{"formula": "GaGeTe (gallium germanium telluride)", "case": "2D sheet", "xc": "r2SCAN meta-GGA", "VBM depth below vacuum [eV]": 5.18}
{"formula": "Sc2InAl2N5", "sg": "C2/m", "case": "(100) surface, 13.2 Å film", "xc": "DFT (PBEsol)", "EA [eV]": 3.60}
{"formula": "orthorhombic Si2TaTi(100) surface", "sg": "Cmmm", "case": "thickness t = 10.7 Å", "xc": "DFT (PBE)", "E_vac − E_F [eV]": 4.09}
{"formula": "rhombohedral Al2C3Zr5", "sg": "R-3m", "case": "B(C) (site 1 of 2), 1/9 substitution", "xc": "DFT (PBEsol)", "remark": "doubtful: it relaxed to a cell whose proportions differ from the given one's by over 8%", "electronic density of states near the Fermi level (within about 0.4 eV) [states/eV per atom]": 0.400}
{"formula": "rhombohedral CHfNZr(11-20) surface", "sg": "R3m", "case": "thickness t = 4.9 Å", "xc": "DFT (PBEsol)", "nearest-neighbor distance averaged over all atoms [Å]": 2.204, "slab thickness between the outermost nuclei [Å]": 3.293, "separation of the closest pair of atoms [Å]": 2.147}
{"formula": "trigonal La2ScTl9", "sg": "P-3m1", "xc": "WC", "electronic density of states near the Fermi level (within about 0.4 eV) [states/eV per atom]": 0.567}
{"formula": "orthorhombic ordered GeS0.5Se0.5", "sg": "Pmc2_1", "case": "2D sheet, thickness of 4 layers", "xc": "HSE06@PBE", "remark": "doubtful", "EA [eV]": 3.24}
{"formula": "monoclinic MgGeO3 (magnesium metagermanate)", "sg": "C2/m", "xc": "DFT (PBEsol)", "remark": "without LO-TO splitting", "ω_max(Γ) [cm-1]": 836, "experimental value": "MgGeO3 (R-3): highest zone-centre phonon = 719 cm⁻¹ (powder, 293 K, Raman spectroscopy)"}
{"formula": "HfZrSiGeO8", "sg": "I-4", "xc": "MACE-MPA-0 (machine-learned potential)", "elastic tensor component C44 [GPa]": 72.28, "frequency of the highest optical mode at Γ in the computed cell [cm-1]": 791.7, "mixing energy relative to HfZrGe2O8 and HfZrSi2O8 in the I-4 structure [meV/atom]": 3.326, "isotropic Poisson ratio (VRH)": 0.317, "longitudinal sound speed in the polycrystalline material [km/s]": 7.144, "aggregate shear-wave velocity V_S [km/s]": 3.701}
{"formula": "tetragonal B2C2Y", "sg": "P4/mbm", "case": "Ta(Y), 1/8 substitution", "xc": "r2SCAN meta-GGA", "electronic density of states near the Fermi level (within about 0.4 eV) [states/eV per atom]": 0.149}
{"formula": "willemite-II silicon nitride", "sg": "I-43d", "case": "neutral V(N), periodic cell with 28 atoms", "xc": "r2SCAN meta-GGA", "total magnetic moment per cell [μ_B]": 1, "largest atomic spin magnetic moment [μ_B]": 0.049}
{"formula": "SnGePI", "sg": "Pmn21", "case": "sheet, 2 layers", "xc": "rev-vdW-DF2", "remark": "doubtful: the k-points may have missed a band edge, or a crossing of bands", "VBM depth below vacuum [eV]": 5.41}
{"formula": "orthorhombic CN2Ta3", "sg": "Imm2", "xc": "DFT (PBE)", "electronic density of states near the Fermi level (within about 0.4 eV) [states/eV per atom]": 0.393}
{"formula": "rhombohedral Bi2Te3 (bismuth telluride)", "sg": "R-3m", "case": "2D sheet, thickness of 2 layers", "xc": "DFT (PBE)", "VBM depth below vacuum [eV]": 4.97, "experimental value": "Bi2Te3 (R-3m): ionisation energy = 5.3 eV (photoemission threshold)"}
{"formula": "trigonal ordered In0.25Ga0.75N", "sg": "P3m1", "xc": "PBE0@PBE", "calculated widest DOS gap near the Fermi level E_F [eV]": 2.388, "calculated energy of the lowest unoccupied state relative to the highest occupied state [eV]": 2.388, "experimental value": "In0.25Ga0.75N (alloy, P63mc): band gap = 2.55 eV (film, 105 nm, 295 K, optical transmission)"}
{"formula": "cubic AlN (aluminum nitride)", "sg": "Fm-3m", "xc": "r2SCAN meta-GGA", "calculated direct gap E_g,dir [eV]": 6.622, "experimental value": "AlN (F-43m): smallest direct gap = 5.93 eV (film, spectroscopic ellipsometry)"}
{"formula": "orthorhombic CoGe2Ni(010) surface", "sg": "Pmn2_1", "case": "thickness t = 10.7 Å", "xc": "RPBE", "electronic density of states near the Fermi level (within about 0.2 eV) [states/eV per atom]": 0.831}
{"formula": "trigonal Ga2InP3", "sg": "P3m1", "case": "Ti(Ga) (site 1 of 2), 1/8 substitution", "xc": "DFT (PBEsol)", "ΔE_sub [eV]": 0.46}
{"formula": "orthorhombic AlGa2N3(010) surface", "sg": "Imm2", "case": "thickness t = 14.3 Å", "xc": "DFT (PBE)", "VBM depth below vacuum [eV]": 5.84}
{"formula": "trigonal HfS4Sn", "sg": "P-3m1", "case": "neutral Sn(Hf), 24-atom supercell, referenced to the pure elements", "xc": "DFT (PBE)", "remark": "doubtful: it includes the strain energy of another functional's geometry", "defect formation energy [eV]": 4.22}
{"formula": "trigonal NiPtSi", "sg": "P3m1", "xc": "PET-OMat-S (machine-learned potential)", "remark": "without LO-TO splitting", "ω_max(Γ) [cm-1]": 364}
{"formula": "Y3InN4", "sg": "R-3m", "case": "neutral In vacancy, under +1.2% of biaxial strain in the (0001) plane ({111} on the underlying cubic axes), 32-atom cell", "xc": "r²SCAN+D3(BJ)-ATM", "remark": "doubtful: the moment doesn't fit the electron count, so bands are partly filled on this k-mesh", "calculated widest DOS gap near the Fermi level E_F [eV]": 1.255, "calculated energy of the lowest unoccupied state relative to the highest occupied state [eV]": 0.000}
{"formula": "Sr2HfTiO6", "sg": "Fm-3m", "xc": "PBE+U", "average volume per atom [Å^3/atom]": 13.3}
{"formula": "ordered W0.5Mo0.5Te2", "case": "2D sheet", "xc": "r2SCAN meta-GGA", "calculated widest DOS gap near the Fermi level E_F [eV]": 1.114, "calculated energy of the lowest unoccupied state relative to the highest occupied state [eV]": 1.114}
{"formula": "S phase (Al2CuMg)", "case": "neutral H(i), periodic cell with 32 atoms", "xc": "r2SCAN meta-GGA", "greatest distance moved by any host atom [Å]": 0.155}
{"formula": "BAs (boron arsenide)", "case": "2D sheet", "xc": "RPBE+D3", "VBM depth below vacuum [eV]": 4.79}
{"formula": "Cu3AsSe4", "sg": "I-42m", "case": "Hg substituting for Cu (site 1 of 2), 1 in 12", "xc": "DFT (PBEsol)", "lattice parameter along the a axis [Å]": 5.589, "c lattice constant [Å]": 11.08, "average distance from the dopant site to its 4 nearest neighbors [Å]": 2.624, "per-atom volume change ΔV/V_0 [%]": 2.701}
{"formula": "Al3As2Bi", "sg": "I-4m2", "xc": "DFT (PBEsol)", "lattice parameter along the a axis [Å]": 4.167, "c lattice constant [Å]": 17.68, "theoretical density [g/cm³]": 4.758, "nearest-neighbor distance averaged over all atoms [Å]": 2.523, "separation of the closest pair of atoms [Å]": 2.490}
{"formula": "HfTiO4", "case": "(100) film, about 12 Å thick (on the ordered crystal's own axes)", "xc": "DFT (PBEsol)", "lattice parameter along the a axis [Å]": 3.863, "length of lattice vector b [Å]": 6.738, "nearest-neighbor distance averaged over all atoms [Å]": 1.893, "separation of the outermost nuclei along the surface normal [Å]": 10.40}
{"formula": "rhombohedral S3SnZn", "sg": "R3c", "case": "neutral Zn(Sn), periodic cell with 30 atoms", "xc": "PW91", "remark": "doubtful: the moment doesn't fit the electron count, so bands are partly filled on this k-mesh", "calculated widest DOS gap near the Fermi level E_F [eV]": 0.239, "calculated energy of the lowest unoccupied state relative to the highest occupied state [eV]": 0.000}
{"formula": "tetragonal CMoTi", "sg": "I-4m2", "xc": "r2SCAN meta-GGA", "E_form [eV atom⁻¹]": -0.47}
{"formula": "hexagonal Ga2InN3", "sg": "P6_3mc", "xc": "HSE06 hybrid DFT", "calculated widest DOS gap near the Fermi level E_F [eV]": 1.741, "calculated energy of the lowest unoccupied state relative to the highest occupied state [eV]": 1.741}